Computed values

Zn4Cu3 in I4/mmm, tetragonal
functional: r2SCAN
calculated VBM–CBM gap: 0.00 eV

BaLaNO in R3m, rhombohedral, (0001) plane strained biaxially by -1.6%
functional: PBEsol
calculated VBM–CBM gap: 0.74 eV

AgAlTiS4 in C2, monoclinic
functional: HSEsol
calculated VBM–CBM gap: 2.02 eV

ordered KGaI0.5Br2.5 in P1, triclinic
functional: LDA
calculated VBM–CBM gap: 0.49 eV

C7H6N4S3 in P-1, triclinic
functional: GW (G₀W₀@PBEsol)
calculated VBM–CBM gap: 3.80 eV

Na3Ag3Sb2 in R-3m
functional: HSE06
calculated VBM–CBM gap: 0.82 eV

AlCrRh4Ga2 in P4/mmm, tetragonal, under 12 GPa pressure
functional: PBEsol
calculated VBM–CBM gap: 0.00 eV

WRhCoCu in F-43m, cubic
functional: LDA
calculated VBM–CBM gap: 0.00 eV

Ga7P4As3 in R3m, rhombohedral
functional: HSE06
calculated VBM–CBM gap: 1.84 eV

BaCoSeSO8 in Cm, spins up-up-down
functional: HSE06
calculated VBM–CBM gap: 4.09 eV

ZrTe2 in P63mc
functional: HSEsol
calculated VBM–CBM gap: 0.00 eV

CdGaAlSe3Te in P1, triclinic
functional: HSE06
calculated VBM–CBM gap: 2.54 eV

FeNiF6 in R-3, rhombohedral, same cell size and shape as FePdF6
functional: r2SCAN
calculated VBM–CBM gap: 0.00 eV

β-Y2NCl3 in C2/m, +2.4% uniaxial strain along [010], other dimensions held
functional: HSE06
calculated VBM–CBM gap: 3.13 eV

LaGa2Sb in P4/mmm, tetragonal
functional: PBEsol
calculated VBM–CBM gap: 0.00 eV

CrBrI2 in Ama2, orthorhombic
functional: rev-vdW-DF2+U
remark: not the ground state
calculated VBM–CBM gap: 0.70 eV

C8H8BrNO2 in P21, monoclinic, under 2 GPa pressure
functional: r2SCAN+D3(BJ)-ATM
calculated VBM–CBM gap: 2.55 eV

CsYbO2 in R-3m, rhombohedral
functional: SCAN+rVV10
remark: 4f levels left out
calculated VBM–CBM gap: 2.92 eV

BeHgZn2S4 in R3m
functional: BEEF-vdW
calculated VBM–CBM gap: 0.97 eV

Mg3Zn3S2Se4 in P3m1, trigonal, under 4 GPa pressure
functional: GLLB-SC
calculated VBM–CBM gap: 3.34 eV

Sr4SeTe3 in Cmmm, on the lattice of Ca4SeTe3
functional: r2SCAN
calculated VBM–CBM gap: 1.71 eV

Y3ScO6 in R-3, rhombohedral, (10-10) plane strained biaxially by +0.75%
functional: PBEsol
calculated VBM–CBM gap: 4.48 eV

Mo4Co2NiRu in Pmm2, orthorhombic
functional: HSE06
calculated VBM–CBM gap: 0.00 eV

Sc5HfLi4 in P4/mmm, tetragonal, same cell size and shape as Sc5HfCu4
functional: vdW-DF-cx
calculated VBM–CBM gap: 0.00 eV

ordered Hg0.5Mg0.5Se0.5Te0.5 in P3m1, trigonal
functional: HSE06
calculated VBM–CBM gap: 0.56 eV

BaMoBiO6 in P312, trigonal, same cell size and shape as BaMoSbO6
functional: LAK
calculated VBM–CBM gap: 0.00 eV

Ga2TeSe in P3m1
functional: HSE06+D3
calculated VBM–CBM gap: 1.18 eV
measured: GaTe0.5Se0.5 (alloy, monoclinic, C2/m): band gap 1.8 eV (nanostructure, photoluminescence)

YIr2Ge2 in P4/nmm, tetragonal
functional: HSE06
calculated VBM–CBM gap: 0.00 eV

WPd3Cu2 in P4/mmm, tetragonal, (001) plane strained biaxially by +2%
functional: HSE06
calculated VBM–CBM gap: 0.00 eV

CsLiTeBr4Cl2 in C2, at 8 GPa
functional: AM05
calculated VBM–CBM gap: 2.07 eV

ordered Sr0.25Ca0.75Cu in P3m1, trigonal
functional: r2SCAN
calculated VBM–CBM gap: 0.00 eV

C12H24MnN6O2S4 in P21/c, monoclinic
functional: r2SCAN+rVV10
calculated VBM–CBM gap: 2.79 eV